Computed values

ordered HgS0.5Se0.5 (Pmn21, No. 31); PET-OMat-S (machine-learned potential); ΔEf -0.15 eV per atom
trigonal Se; rev-vdW-DF2 (remark: without LO-TO splitting); highest phonon wavenumber at q = 0 (without LO–TO splitting) 197 cm⁻¹ [expt.: highest zone-centre phonon = 237 cm⁻¹ (Raman-active A1 mode)]
Au5Al3 (Cmmm); HSE06 hybrid DFT; ΔEf -0.27 eV per atom
lanthanum cobalt iridium germanide La4CoIr3Ge4 (I-42m, No. 121); PET-OMat-S (machine-learned potential); ΔEf -0.74 eV per atom
titanium molybdenum silicide Ti3MoSi2 (Fmm2, No. 42); HSE06 hybrid DFT; density of states within about 0.2 eV of the Fermi energy 0.570 states/eV per atom
MnGa (P213); AM05; density of states within about 0.2 eV of the Fermi energy 0.876 states/eV per atom; spin polarisation near the Fermi level -34.70 %; maximum local spin moment 2.855 Bohr magnetons
zirconium oxide ZrO2 (Pca21, No. 29); HSE06 hybrid DFT; calculated Eg (direct) 5.615 eV [expt.: ZrO2 (monoclinic, P21/c): smallest direct gap = 5.3 eV (electron energy loss spectroscopy)]
Cl6InLaLiNa (R3, No. 146); DFT (PBEsol); atomic volume 27.5 Å^3/atom
intermetallic Au2Ag3 (C2/m, No. 12); DFT (PBEsol); atomic volume 16.8 Å^3/atom
ordered Cd0.4Hg0.6Te (R3m, No. 160); r2SCAN meta-GGA; cell length a 4.647 Å; cell parameter along the c axis 56.79 Å; density 6.870 g/cc; average nearest-neighbor distance 2.842 Å
ordered Sr0.75Ca0.25F2 (I4/mmm, No. 139); SOGGA; atomic volume 15.3 Å^3/atom
Ca6HfSe2S6 (Fm-3m); HSE06 hybrid DFT; cell length a 11.46 Å; density 3.393 g/cc; average nearest-neighbor distance 2.736 Å
B20 CoSi (P213, No. 198), +3% [111] uniaxial strain; WC; atomic volume 10.8 Å^3/atom
AsPS4Sb4 (Cm, No. 8); r²SCAN+D3(BJ); atomic volume 24.0 Å^3/atom
Al7As4P2Sb (R3m, No. 160); vdW-DF-cx; electron effective mass m* 0.32 mₑ
AsBiLi2O6 (C2, No. 5); sX-LDA (remark: doubtful); orientationally averaged effective hole mass (harmonic average) 2.721 mₑ
Na4LiI5 (R-3m); DFT (PBEsol); ΔEf -1.41 eV per atom
C7Hf3Si4 (R3m, No. 160); RS-DDH+SOC; calculated Eg (direct) 1.471 eV
As3In6NP2 (P3m1, No. 156), +1% isotropic strain within the (0001) plane; r2SCAN meta-GGA; atomic volume 25.7 Å^3/atom
Al4Ga2N5P (P3m1, No. 156); DFT-LDA; atomic volume 11.8 Å^3/atom
ordered Sn0.2Si0.4Ge0.4 (Cm, No. 8); r2SCAN meta-GGA; density 4.472 g/cc; average nearest-neighbor distance 2.438 Å; cell length a 13.49 Å; unit cell dimension b 4.060 Å; cell parameter along the c axis 9.955 Å; conventional unit cell angle β 119.3 degrees
ZrRuCoGa (F-43m); DFT (PBEsol) (remark: doubtful); total EPC strength λ 0.037; electron MFP at 300 K 44.79 nm
AgAuCdSiS4 (I-4); DFT (PBEsol); electron effective mass m* 0.12 mₑ
barium tantalum oxide BaTaO3 (Pm-3m, No. 221); r2SCAN meta-GGA; atomic volume 13.7 Å^3/atom
B3N2P (C222, No. 21), at 3 GPa; DFT (PBEsol); calculated band-gap energy 1.16 eV
V3PtB4 (Pmmm); HSE06 hybrid DFT; density of states within about 0.2 eV of the Fermi energy 0.494 states/eV per atom
Cs2HfBr6 (Fm-3m), on the lattice of Cs2HfI6; DFT-LDA; calculated band-gap energy 3.15 eV
AsGaIn2Sb2 (P3m1, No. 156), +1.5% isotropic strain within the (0001) plane; HSEsol; calculated band-gap energy 0.00 eV
Ag2S3SeSiZn (Cm, No. 8), fixed Ag2CdSiS3Se cell; MACE-MPA-0 (machine-learned potential) (remark: without LO-TO splitting); highest phonon wavenumber at q = 0 (without LO–TO splitting) 416 cm⁻¹
Ga2GeTe4 (R-3m, No. 166); r²SCAN+rVV10; density of states within about 0.2 eV of the Fermi energy 0.313 states/eV per atom
CdHgSTe (R3m, No. 160), -3.6% isotropic strain within the (10-10) plane; r²SCAN+D3(BJ)-ATM; E(ε) − E(0) 15.54 meV atom⁻¹; average in-plane stress (σxx + σyy)/2 (tensile > 0) -2.333 GPa
InSbGeTe4 (R3m), +2% biaxial strain in the (0001) plane; HSE06 hybrid DFT; calculated Eg (direct) 0.863 eV